Compound	Symmetry	Case	Method	Remark	Result	experiment
BaNiZnCl6	P312	-	DFT (PBEsol)	without LO-TO splitting	highest optical phonon frequency at Γ 274 cm^-1	-
MoNi3	Pm-3n	-	r2SCAN meta-GGA	-	bulk modulus 248 GPa	-
As1 Cs1 Li4 P1 Rb1	Pmm2, No. 25	-	HSE06 hybrid DFT	-	heat of formation -0.62 eV atom⁻¹	-
Ac1 K1 Pb2 Se4	I4/mmm, No. 139	-	r2SCAN meta-GGA	-	lowest ω_opt(Γ) (< 0 if imaginary) -52.61 cm^-1; average electronic part of the relative permittivity 9.868; isotropically averaged refractive index n(λ → ∞) 3.141	-
P1 Si1	R-3m, No. 166	-	PBEsol+D3(BJ)	-	lowest ω_opt(Γ) (< 0 if imaginary) 102.6 cm^-1	-
B2 Re1	R-3m, No. 166	biaxially strained by +1.6% in the (10-10) plane	DFT (PBEsol)	-	lowest ω_opt(Γ) (< 0 if imaginary) 73.68 cm^-1	-
Al1 Ge1 Pt6	I-42m, No. 121	-	DFT (PBEsol)	-	bulk modulus 243 GPa	-
Co1 Ni2 Si3 Zr3	P-62m, No. 189	-	r2SCAN meta-GGA	-	volumetric mass density 6.715 g/cm^3; average nearest-neighbor distance 2.493 Å; a 6.371 Å; c-axis length 3.758 Å; ⟨d⟩ from the Si site to its 12 NNs 2.735 Å	-
Ni2 O4 Si1	Fd-3m, No. 227	biaxially strained by +0.8% in the (110) plane	r2SCAN meta-GGA	-	atomic volume 9.4 Å3/atom	unstrained Ni2 O4 Si1 (Fd-3m): volume = 9.30 Å³/atom (293 K, diffraction)
Ba2 Ge1 Zn1	R3m, No. 160	-	HSE12	-	theoretical bandgap 0.00 eV	-
B2 Fe1 O6 Sc1	R-3, No. 148	-	HSE06 hybrid DFT	not the ground state	maximum site-projected spin moment 4.250 μ_B	-
Al2 Cu3 O6 Y1	C2/m, No. 12	-	WC	doubtful	harmonic mean of the directional hole effective masses 2.801 m0	-
Mg4 Ni1 Rh1	Cmmm, No. 65	-	HSE06 hybrid DFT	-	theoretical bandgap 0.00 eV	-
Al1 B3 P2 Sb2	Cmm2, No. 35	at 12 GPa	r2SCAN meta-GGA	without LO-TO splitting	highest optical phonon frequency at Γ 689 cm^-1	-
Ga2 In2 La1 Y1	P-3m1, No. 164	-	PET-OMAD-S (machine-learned potential)	-	lowest ω_opt(Γ) (< 0 if imaginary) 67.47 cm^-1	-
hcp Ru	P63/mmc	-1.5% uniaxial strain along [0001]	MACE-MPA-0 (machine-learned potential)	-	lowest ω_opt(Γ) (< 0 if imaginary) 188.0 cm^-1	-